Computed values

HgSiF$_{6}$ in R-3 by r²SCAN -> incompressibility 32 GPa, shear elastic modulus 15 GPa, E 39 GPa
TcSiP in C2/m by r²SCAN -> incompressibility 201 GPa, shear elastic modulus 142 GPa, E 344 GPa
layered lithium cobalt oxide in R-3m, rhombohedral by r²SCAN+rVV10 -> incompressibility 169 GPa, shear elastic modulus 106 GPa, E 263 GPa [experiment: bulk modulus = 149.2 GPa, shear modulus = 80 GPa (pulse-echo ultrasound), Young's modulus = 198 GPa (pulse-echo ultrasound)]
InTi$_{4}$N$_{3}$ in P-6m2 by r²SCAN -> incompressibility 202 GPa, shear elastic modulus 141 GPa, E 344 GPa